Computed values

With PBEsol, we obtain for Mg₂Zn₃S₄Se [R3m] a frequency of the lowest Γ-point optical mode (negative values denote imaginary frequencies) of 37.37 cm-1, an ε_∞ (isotropic average) of 5.493 and a polarization-averaged long-wavelength refractive index of 2.344.
In experiments on unstrained BiOCl (P4/nmm), the volume is 18.59 Å³/atom (diffraction). Calculations on tetragonal BiOCl [P4/nmm] (+1% uniaxial strain along [001]) with PBE+D3(BJ) yield a mean atomic volume of 18.8 Å³ per atom.
With r2SCAN, we obtain for SrZnSn₂O₆ [P4/mmm] (remark: doubtful) a harmonic mean of the directional hole effective masses of 1.221 m₀.
In the lab, unstrained KAg3Se2 (C2/m) shows a volume of 23.98 Å³/atom (diffraction). Calculations on KAg₃Se₂ [C2/m] ((010) plane strained biaxially by +1.5%) with r2SCAN yield a mean atomic volume of 24.6 Å³ per atom.
Calculations on SiSb₂ [Pa3̄] with PBEsol yield an E_form of 0.19 eV per atom.
With PBE, we obtain for Sr2TiNbO6 [P4/mmm] a density of 5.322 g/cm³, an avg. NN distance r_NN of 2.148 Å, an a-axis length of 4.005 Å, a c of 8.015 Å and a ⟨d_NN⟩ (Ti site, 6-fold coordination) of 2.000 Å.
Calculations on NaCl-type YP with LDA yield an electronic DOS in a window of about ±0.2 eV centered on the Fermi energy of 0.117 states/eV per atom.
With PBE, we obtain for Zr₂CN [P4/mmm] ((001) plane strained biaxially by +1.2%) an ε_zz (z normal to the (001) plane) of -0.516 %.
With r2SCAN, we obtain for KNbH₃ [Pm3̄m] ((111) plane strained biaxially by +2%) a mean atomic volume of 12.8 Å³ per atom.
With PBE+D3(BJ), we obtain for HfPtSe₄ [P2/m] (+0.5% [001] uniaxial strain) a mean atomic volume of 22.5 Å³ per atom.
With HSE06@PBE, we obtain for HfSnO4 [I41/a] a computed band gap of 4.83 eV.
Calculations on Sr₂PbTiO₆ [I4/m] with PBE yield an E_form of -2.38 eV per atom.
With PBEsol, we obtain for MgTaNbO₆ [P4₂nm] an a-axis length of 4.726 Å, a c of 9.165 Å, a density of 6.395 g/cm³, an avg. NN distance r_NN of 1.988 Å, a distance from magnesium to the closest atom in its first coordination shell of 2.073 Å and a maximum distance from Mg to its first-shell neighbors of 2.103 Å.
Calculations on LiBiO3 [R-3c] with PBE+D3 yield a C33 of 135.3 GPa, a C44 of 66.26 GPa, an isotropic Poisson ratio (VRH) of 0.271, a polycrystalline P-wave velocity of 4.962 km/s, a S-wave velocity of the polycrystalline material of 2.782 km/s and a Debye temperature from elastic constants of 396.4 K.
As measured, FeSe2 (Pnnm) has a formation enthalpy of -108.7 kJ/mol, or -0.37553 eV/atom (298 K). With SevenNet-l3i5 (machine-learned potential), we obtain for marcasite-type FeSe₂ [Pnnm] an E_form of -0.38 eV per atom.
Experimentally, Ga2AlN3 (alloy, P63mc) has a band gap of 4.09 eV (film, photoluminescence peak). With r2SCAN, we obtain for Ga₂AlN₃ [P3m1] a computed E_g (direct) of 2.834 eV.
With r2SCAN, we obtain for NiAs-type NiBi an electronic DOS in a window of about ±0.2 eV centered on the Fermi energy of 0.621 states/eV per atom and a mean carrier speed at the Fermi energy of 6.408 10⁵ m/s.
When CrSb (P63/mmc) is measured, the ordered moment is 2.7 μB (B8_1 (NiAs type), for Cr, given as 2S, below Neel point, neutron diffraction). Calculations on NiAs-type CrSb [P6₃/mmc] (Pnma starting geometry) with AM05 yield an electronic DOS in a window of about ±0.4 eV centered on the Fermi energy of 0.580 states/eV per atom, a spin polarisation near the Fermi level of 34.33 % and a largest local magnetic moment (spin contribution) of 3.025 μB.
With r2SCAN, we obtain for AgAsO₂ [P4mm] (under 1.5 GPa) a computed band gap of 0.00 eV.
With PBEsol, we obtain for MgZr₂N₃I [P4/mmm] an E_form of -1.35 eV per atom.
In the lab, Ga3P2Sb (alloy, F-43m) shows a band gap of 1.65 eV (film). Calculations on Ga₃P₂Sb [P3m1] (fixed In₃P₂Sb cell) with HSE06 yield a computed band gap of 0.00 eV.
With SevenNet-0 (machine-learned potential), we obtain for Cu2NiTe3 [P-6m2] (remark: without LO-TO splitting) a top zone-centre optical mode of 223 cm-1.
With PBE0, we obtain for MnCl₂ [C2/m] a computed band gap of 5.63 eV.
Calculations on ZrSi₄C₃Ge₂ [R3m] (under 9 GPa) with PBEsol (remark: doubtful: the cells may differ in a second way, such as a distortion that only some of them made, so their differences needn't come from the stated change) yield an a-axis length of 3.037 Å, a c of 49.31 Å, a density of 4.866 g/cm³, an avg. NN distance r_NN of 2.039 Å, a distance from carbon to the closest atom in its first coordination shell of 1.838 Å and a maximum distance from C to its first-shell neighbors of 1.909 Å.